Calculations on ordered In$_{0.25}$Ga$_{0.75}$P (Cm, No. 8) (+3.6% (100) biaxial strain) with HSE06@PBE yield a calculated direct gap E$_{g}$,dir of 1.312 eV.

With r2SCAN, we obtain for CaAg (Cmcm, No. 63) a lattice constant a of 4.114 Å, a unit cell dimension b of 11.31 Å, a c lattice constant of 4.617 Å, a mass density of 4.572 g cm⁻³ and an avg. NN distance r$_{NN}$ of 3.016 Å. When it is measured, a = 4.08, b = 11.48, c = 4.65 Å (diffraction, on the paper's own axes).

Calculations on In6P5As (C222) (-1.6% biaxial strain in the (001) plane) with PET-MAD-S 1.6 (machine-learned potential) (remark: without LO-TO splitting) yield a highest optical phonon frequency at Γ of 331 cm⁻¹.

With r2SCAN, we obtain for ordered PbSe$_{0.5}$Te$_{0.5}$ (R$\bar{3}$m, No. 166) (remark: without LO-TO splitting) a highest optical phonon frequency at Γ of 124 cm⁻¹.

Calculations on Fe$_{3}$Co$_{2}$ (I4/mmm, No. 139) with PBEsol yield a magnetic moment per atom of 2.26 μB per atom.

With PBE, we obtain for Ag$_{3}$Bi$_{2}$SbS$_{6}$ (P$\bar{3}$m1, No. 164) (at 6 GPa) a volumetric strain of -7.629 %.

With PBEsol, we obtain for Nb3WNi4Si4 (Pm) a N(E) within ~0.4 eV of E$_{F}$ of 0.566 states/eV per atom.

With optB86b-vdW+U, we obtain for H$_{2}$CoO$_{2}$ (C2/m, No. 12) a magnetic moment per atom of 0.00 μB per atom.